Computed values

Crystal  Symmetry  System  experimental value  Functional  Theoretical min. direct gap [eV]
ScInO$_{3}$  R3c  -0.75% biaxial strain in the (10-10) plane  -  TPSS  3.030
NaNbS$_{2}$  P6$_{3}$/mmc  on the lattice of NaNbSe2  -  HSE06@PBE  1.359
TaVO5  Pm  at 20 GPa  -  HSEsol  2.772
LaScB2S6  R-3  -  -  r²SCAN  2.421
Li$_{2}$MgZrO$_{4}$  I$\bar{4}$m2  +1.6% uniaxial strain along [001], other dimensions held  -  PBE0  5.701
ordered AlP$_{0.4}$As$_{0.6}$  Cm  -  -  LDA  1.748
ordered GaP$_{0.5}$As$_{0.5}$  Cm  -1.5% uniaxial strain along [100]  GaP0.5As0.5 (alloy, F-43m): smallest direct gap = 2.04 eV (polycrystal, 1e+17 carriers per cm³, 300 K, electroreflectance)  HSE06@PBE  1.572
HfSn$_{3}$O$_{8}$  P2/m  +2.4% biaxial strain in the (001) plane  -  PBE0@PBE  3.861
MoSTe  R3m  -  -  HSE06@PBE  2.083
gamma-WO$_{3}$  -  -2% biaxial strain in the (001) plane  unstrained WO3 (P21/c): smallest direct gap = 3.5 eV (direct optical gap, photoelectrochemical)  LDA  1.214
beta-PbO  Pbcm  -  PbO (P4/nmm): smallest direct gap = 2.84 eV (300 K, optical absorption)  HSE06@PBE  3.104
ordered Ge$_{0.5}$Si$_{0.5}$O$_{2}$  Imm2  -  -  HSE06@PBE  6.167